With vdW-DF-C09, we obtain for SrRuO3 [I4/mcm] (+1.2% biaxial strain in the (100) plane) a calculated E_gap of 0.0 eV. In the lab, unstrained SrRuO3 (Pnma) shows a band gap of 0 eV (a metal, no gap). With rVV10, we obtain for C24H18NPS [P-1, no. 2] (P = 2 GPa) an average volume per atom of 9 Å3/atom. Experiment gives C24H18NPS (P-1) at ambient pressure a volume of 10.67 Å³/atom (293 K, diffraction). With DFT (r2SCAN), we obtain for Ru4MoHf5 [P4/mmm, no. 123] a lattice constant a of 3.234 Å, a c of 16.37 Å, a ρ_calc of 13.51 g cm⁻³ and a mean nearest-neighbour (NN) spacing of 2.800 Å. With PET-OMat-S (machine-learned potential), we obtain for Ga3PAs2 [P-3m1, no. 164] a ΔEf of 0.0 eV atom⁻¹. With HLE16, we obtain for MgPb3S4 [P4/mmm, no. 123] ((001)-plane biaxial strain: +3%) a CBM effective mass of 0.28 m_0. Calculations on PtTe [P63/mmc, no. 194] with MACE-MPA-0 (machine-learned potential) yield a ΔEf of -0.2 eV atom⁻¹. With SG4, we obtain for GaInNa2Te4 [Pmm2, no. 25] a ΔE relative to the I-42m configuration of 4.413 meV/atom. Calculations on YGe3O6H3 [R3m, no. 160] with MACE-MPA-0 (machine-learned potential) yield an average volume per atom of 15 Å3/atom. Calculations on NiCu3Ru2W2 [Cmmm, no. 65] with hybrid DFT (HSE06) yield a density of states N(E) averaged over approximately EF ± 0.4 eV of 0.505 states/eV per atom. Calculations on AlInAuCuTe4 [I-4, no. 82] ((110)-plane biaxial strain: +0.8%) with HISS yield a calculated smallest valence-to-conduction band gap at the same k-point of 1.108 eV, an E_strained − E_unstrained of 1.177 meV/atom and a half-trace of the in-plane stress tensor (compression negative) of 0.786 GPa. With PBEsol+DMFT, we obtain for Mo2Ba2NO5 [P4/mmm, no. 123] a largest persistent d-electron local moment in the paramagnet of 0.280 μ_B, a largest instantaneous d-shell moment m_inst of 1.696 μ_B and a mass enhancement factor of 1.301. Calculations on As3N5 [C2/c, no. 15] (in the unit cell of P3N5) with hybrid DFT (HSE06) yield a calculated E_gap of 4.3 eV.